Crystal  Symmetry  Case  Functional  Remark  Result  measured
FeNi2  P-6m2, no. 187  -  r2SCAN meta-GGA  -  D(E) averaged from about 0.4 eV below to about 0.4 eV above E_F 0.881 states/eV per atom; spin polarization near the Fermi level -68.19 %; maximum spin magnetic moment on a single atom 2.788 Bohr magnetons  -
TaNbC  P3m1, no. 156  -  DFT (PBEsol)  -  D(E) averaged from about 0.4 eV below to about 0.4 eV above E_F 0.388 states/eV per atom  -
PdBrCl  R-3m, no. 166  (2+2) SL  vdW-DF-cx  doubtful  D(E) averaged from about 0.4 eV below to about 0.4 eV above E_F 1.377 states/eV per atom  -
gamma-TiAl  P4/mmm  1 + 1 superlattice  DFT (PBEsol)  -  D(E) averaged from about 0.4 eV below to about 0.4 eV above E_F 0.880 states/eV per atom; direction-averaged ω_p 4.926 eV; intraband plasma energy for polarisation parallel to the basal plane 5.100 eV; ω_p ∥ c 4.558 eV; ρ × λ (directional average) 8.624 10⁻¹⁶ Ω m²; basal-plane resistivity scaling figure of merit (ρ_0λ) 8.020 10⁻¹⁶ Ω m²  -
Zr2Sn2S4SeTe3  Pm, no. 6  (2+2) SL  r2SCAN meta-GGA  -  D(E) averaged from about 0.4 eV below to about 0.4 eV above E_F 0.213 states/eV per atom  -
orthorhombic palladium monosilicide  -  -  LAK  -  D(E) averaged from about 0.4 eV below to about 0.4 eV above E_F 0.244 states/eV per atom  -
ZrWN2  P-6m2, no. 187  -  revPBE  -  D(E) averaged from about 0.4 eV below to about 0.4 eV above E_F 0.184 states/eV per atom  -
AgSn  R-3m  -  DFT (PBE)  -  D(E) averaged from about 0.4 eV below to about 0.4 eV above E_F 0.317 states/eV per atom  -
iridium  -  -  r2SCAN meta-GGA  -  D(E) averaged from about 0.4 eV below to about 0.4 eV above E_F 0.913 states/eV per atom; direction-averaged ω_p 10.69 eV; ρ × λ (directional average) 3.747 10⁻¹⁶ Ω m²  Ir (Fm-3m): product of resistivity and mean free path = 3.8 10⁻¹⁶ Ω m² (film, 295 K, by Fuchs' model, Fuchs-Sondheimer fit of resistivity against thickness)
ZrTiSi2  Pmn2_1, no. 31  -  AM05  -  D(E) averaged from about 0.4 eV below to about 0.4 eV above E_F 0.381 states/eV per atom  -
platinum  -  -  DFT (PBE)  doubtful  D(E) averaged from about 0.4 eV below to about 0.4 eV above E_F 1.562 states/eV per atom  -
WMoP2SbAs  Pm, no. 6  (2+2) SL  r2SCAN meta-GGA  -  D(E) averaged from about 0.4 eV below to about 0.4 eV above E_F 0.328 states/eV per atom  -